First-principles data

As measured, PbSe (Fm-3m) has a volume of 28.71 Å³/atom (diffraction).
Q: What does PBEsol give for B1 lead selenide?
A: The volume is 28.4 A^3/atom.

Task: estimate the PBE result for Co3 Li2 Na1 O6 (No. 12).
Answer: volume 8.8 A^3/atom

When ScSe (Fm-3m) is measured, the volume is 20.09 Å³/atom (diffraction).
Task: estimate the LDA result for rock-salt scandium monoselenide (No. 225).
Answer: volume 19.1 A^3/atom

Experimentally, KBiS2 (R-3m) has a volume of 27.18 Å³/atom (293 K, diffraction).
Task: estimate the r2SCAN result for α-NaFeO2-type potassium bismuth sulfide.
Answer: volume 27.2 A^3/atom

Experimentally, HgTe (F-43m) has a volume of 33.50 Å³/atom (diffraction).
Q: What does PBEsol give for cubic mercury telluride (No. 216)?
A: The volume is 34.6 A^3/atom.

In the lab, TaC (Fm-3m) shows a volume of 11.04 Å³/atom (diffraction).
Q: What does PET-MAD-S 1.6 (machine-learned potential) give for WC-type tantalum carbide?
A: The volume is 11.6 A^3/atom.

When unstrained RuGa (Pm-3m) is measured, the volume is 13.64 Å³/atom (diffraction).
Task: estimate the PBEsol result for B2 RuGa (biaxially strained by +2% in the (110) plane).
Answer: volume 13.7 A^3/atom

When Al (Fm-3m) is measured, the volume is 16.41 Å³/atom (diffraction).
Task: estimate the CHGNet 0.3.0 (machine-learned potential) result for aluminum (No. 141).
Answer: volume 18.9 A^3/atom

Task: estimate the PBEsol result for zinc-blende AlP (F-43m) (-4.5% biaxial strain in the (001) plane).
Answer: volume 19.5 A^3/atom

Q: What does PBE give for FeSi-type ruthenium monosilicide (No. 198)?
A: The volume is 13.3 A^3/atom.

Experimentally, PtAl2 (Fm-3m) has a volume of 17.20 Å³/atom (diffraction).
Task: estimate the rSCAN result for fluorite-type PtAl2 (Fm-3m).
Answer: volume 17.2 A^3/atom

In experiments on unstrained Ag1 Cd1 (Pm-3m), the volume is 18.46 Å³/atom (diffraction).
Task: estimate the r2SCAN result for Ag1 Cd1 (No. 221) (uniaxially strained by -2.4% along [111]).
Answer: volume 18.5 A^3/atom

In experiments on unstrained KF (Fm-3m), the volume is 19.11 Å³/atom (diffraction).
Task: estimate the PET-OMat-S (machine-learned potential) result for KF (Fm-3m) (+2% biaxial strain in the (001) plane).
Answer: volume 20.5 A^3/atom

Experimentally, Na (P63/mmc) has a volume of 37.81 Å³/atom (5 K, diffraction).
Q: What does PBEsol give for sodium (No. 194)?
A: The volume is 36.4 A^3/atom.

Q: What does PBEsol give for Mg1 S2 Te1 Zn2 (No. 156)?
A: The volume is 23.2 A^3/atom.

Measurements on K1 S2 Y1 (R-3m) at ambient pressure find a volume of 25.54 Å³/atom (293 K, diffraction).
Q: What does PBEsol give for K1 S2 Y1 (No. 166) (under 2 GPa pressure)?
A: The volume is 24.0 A^3/atom.

In the lab, Co1 Ta2 (I4/mcm) shows a volume of 15.49 Å³/atom (diffraction).
Q: What does PBEsol give for Co1 Ta2 (No. 140)?
A: The volume is 15.1 A^3/atom.

As measured, ZrN (Fm-3m) at ambient pressure has a volume of 11.99 Å³/atom (diffraction).
Q: What does PBEsol give for rock-salt ZrN (Fm-3m) (at 2.5 GPa)?
A: The volume is 11.7 A^3/atom.

Task: estimate the PBE result for Mg3 S2 Sn2 (No. 166).
Answer: volume 23.3 A^3/atom

When Zr3Al (Pm-3m) at ambient pressure is measured, the volume is 21.18 Å³/atom (diffraction).
Task: estimate the EAM (force field) result for L12 Zr<sub>3</sub>Al (under 8 GPa pressure).
Answer: volume 20.7 A^3/atom

Task: estimate the LDA result for Al2 Ga1 N3 (No. 119).
Answer: volume 10.7 A^3/atom

In experiments on ZnSe (F-43m), the volume is 22.76 Å³/atom (diffraction).
Q: What does rSCAN give for zinc selenide?
A: The volume is 22.6 A^3/atom.

Experimentally, unstrained BAs (F-43m) has a volume of 13.63 Å³/atom (diffraction).
Q: What does PBE+D4 give for cubic boron arsenide (No. 216) (biaxially strained by +3% in the (001) plane)?
A: The volume is 14.1 A^3/atom.

Q: What does PBE give for Ge1 Si1 (No. 187) (biaxially strained by +2.4% in the (0001) plane)?
A: The volume is 23.0 A^3/atom.